Calculated properties

crystal; symmetry; system; functional; remark; largest spin moment on one atom [μB]; measured
LuFe2C; P6_222, #180; -; PBE; -; 1.420; -
RbK2Mn2F7; I4/mmm; +0.5% biaxial strain in the (001) plane; PBE0; not the ground state; 4.247; -
Cu4MnFe3O8; R-3m, #166; -; PBE+U; -; 4.290; -
Ta3FeB8; P6/mmm, #191; -; PBE; -; 0.000; -
LiNbV2O8; Pmmn; -; PBE+U; -; 0.000; -
K2CuCl4; P4/mmm, #123; -; optB88-vdW; not the ground state; 0.435; -
BaCuF4; Cmc2_1, #36; ε_biax = +3% in the (001) plane; PBE+D3(BJ); -; 0.826; -
Cu4GaNbO8; I-4m2, #119; -; r2SCAN; -; 0.666; -
CuGaO2; P3m1, #156; -; HSE06; -; 0.106; -
Fe; Fm-3m, #225; alternating spin-up and spin-down (001) planes; PBE; doubtful; 1.621; Fe (fcc, Fm-3m): ordered moment = 0.7 μB (for Fe, metastable fcc phase)
CoNiO4; -; sheet; r2SCAN; -; 0.881; -
rhombohedral BiFeO3; R3c; -; r2SCAN; -; 3.973; ordered moment = 3.9 μB (for Fe, give or take 0.2, including the spin that spreads onto neighbouring oxygen, at 5 K, by inelastic neutron scattering, on a single crystal)
K2V5O10; P1, #1; -; PBE+U; -; 1.830; -
VOBrI; -; isolated sheet; PBE; -; 1.068; -
TlMn4Ni3O12; Im-3, #204; -; r2SCAN; -; 3.240; -
Nd2MnO4; Fmmm, #69; lattice parameters set to Nd2CoO4 values; PBEsol; doubtful: the result may have an error that comes from the set-up or the analysis; 3.019; -